DFT (r2SCAN) predicts that Li<sub>2</sub>GeO<sub>3</sub> in Imm2 has a calculated lowest direct band-gap energy E<sub>dir</sub> of 3.768 eV. Measurements on Li2GeO3 (Cmc21) find an optical gap of 6.0 eV.
AK13 predicts that HgPbSe<sub>2</sub> in P-4m2 (using the HgPbS<sub>2</sub> cell parameters) has a calculated lowest direct band-gap energy E<sub>dir</sub> of 1.581 eV.
hybrid DFT (HSE06) gives Na<sub>2</sub>ScCoO<sub>4</sub> in P2/m a calculated lowest direct band-gap energy E<sub>dir</sub> of 3.759 eV.
r2SCAN+D3(BJ) gives C28H24N2O4S4 in P-1 (at 1.5 GPa) a calculated lowest direct band-gap energy E<sub>dir</sub> of 1.313 eV.
HISS gives CuInTe<sub>2</sub> in Pmn2<sub>1</sub> (-1.5% (001) biaxial strain) a calculated lowest direct band-gap energy E<sub>dir</sub> of 0.741 eV, a ΔE vs. the undeformed cell of 2.722 meV per atom and an average of the two in-plane principal stresses (tension taken as positive) of -0.940 GPa. Experimentally, unstrained CuInTe2 (I-42d) has a band gap of 0.98 eV.
PBEsol0 predicts that ScLiHfSe<sub>4</sub> in Imma has a calculated lowest direct band-gap energy E<sub>dir</sub> of 2.225 eV.
HSE06+D3(BJ) predicts that C14H30Cl2N4O8 in P1 (at 2 GPa) has a calculated lowest direct band-gap energy E<sub>dir</sub> of 6.280 eV.
DFT-PBEsol gives NaScAg<sub>2</sub>Cl<sub>6</sub> in R3 (at 6 GPa) a calculated lowest direct band-gap energy E<sub>dir</sub> of 2.651 eV.
DSH predicts that Sn<sub>3</sub>Ge<sub>2</sub>SiN<sub>8</sub> in R3m has a calculated lowest direct band-gap energy E<sub>dir</sub> of 2.286 eV.
DFT (LDA) gives Ba<sub>3</sub>SnF<sub>2</sub> in Cmcm (at 1 GPa) a calculated lowest direct band-gap energy E<sub>dir</sub> of 0.921 eV.
HSE06+D3 predicts that C<sub>2</sub>H<sub>9</sub>N<sub>4</sub>O<sub>4</sub>P in Cc has a calculated lowest direct band-gap energy E<sub>dir</sub> of 6.603 eV.
sX-LDA gives BaTeCl in C2/m a calculated lowest direct band-gap energy E<sub>dir</sub> of 2.025 eV.
HSE06+D3 gives C<sub>3</sub>H<sub>5</sub>N<sub>9</sub> in P-1 (-2% (001) biaxial strain) a calculated lowest direct band-gap energy E<sub>dir</sub> of 4.798 eV, a ΔE vs. the undeformed cell of 1.536 meV per atom and an average of the two in-plane principal stresses (tension taken as positive) of -1.024 GPa.
HSE06+D3 predicts that Mo2W2S7Te in P3m1 (+0.8% uniaxial strain along [11-20]) has a calculated lowest direct band-gap energy E<sub>dir</sub> of 1.520 eV, a m<sub>h</sub>* (harmonic average over directions) of 1.206 m_e, a ΔE vs. the undeformed cell of 0.373 meV per atom and an axial stress under uniaxial loading (tensile positive) of 1.793 GPa.
GLLB-SC predicts that AlH<sub>2</sub>Br in C2/m has a calculated lowest direct band-gap energy E<sub>dir</sub> of 7.823 eV.
B3PW91 gives Pb3SeSTe in C2/c, No. 15 a calculated lowest direct band-gap energy E<sub>dir</sub> of 1.259 eV.